First-principles data

optPBE-vdW run on LuNiGa [P-6m2] finished: average volume per atom = 17.9 Å³ per atom
SevenNet-l3i5+D3(BJ) (machine-learned potential) run on ZnBiBr [Cmcm] (remark: doubtful: it relaxed to a cell whose proportions differ from the given one's by over 8%) finished: average volume per atom = 31.1 Å³ per atom
GGA-PBEsol run on hexagonal AgSnTi6 [P-6m2] finished: average volume per atom = 16.9 Å³ per atom
MS-PBEl run on orthorhombic ordered YGa1.5Al1.5 [Pmmm] finished: average volume per atom = 19.2 Å³ per atom
HSE run on NbRuSi [P-6m2], +3% biaxial strain in the (10-10) plane finished: average volume per atom = 15.1 Å³ per atom
r2SCAN+D3(BJ) run on triclinic ordered NI0.5Br0.5Cl [P-1] finished: average volume per atom = 29.6 Å³ per atom
r2SCAN+rVV10 run on orthorhombic Cu3Ni [Pmmm] finished: average volume per atom = 11.0 Å³ per atom
HISS run on orthorhombic AlV5 [Cmmm], at 20 GPa finished: average volume per atom = 12.2 Å³ per atom
GGA-PBEsol run on Ruddlesden-Popper Ba2O4Sn finished: average volume per atom = 16.2 Å³ per atom [experimental value: volume = 16.17 Å³/atom (diffraction)]
GGA-PBEsol run on tetragonal AuMoTi [P4/nmm] finished: average volume per atom = 15.9 Å³ per atom
HSE run on Ta2Ti3Mn [R-3m] finished: average volume per atom = 15.9 Å³ per atom
r²SCAN run on LiAgAsCl6 [C2] finished: average volume per atom = 26.0 Å³ per atom
SevenNet-l3i5+D3(BJ) (machine-learned potential) run on BaSrLa4Cd2O10 [I422] finished: average volume per atom = 16.1 Å³ per atom
MACE-MPA-0 (machine-learned potential) run on hexagonal BaPt [P63/mmc] finished: average volume per atom = 31.9 Å³ per atom [experimental value: volume = 30.01 Å³/atom (293 K, diffraction)]
SG4 run on monoclinic AuCa2Ga3 [Cm] finished: average volume per atom = 20.7 Å³ per atom
OFR2 run on tetragonal InPd2Ta [P4/mmm] finished: average volume per atom = 16.5 Å³ per atom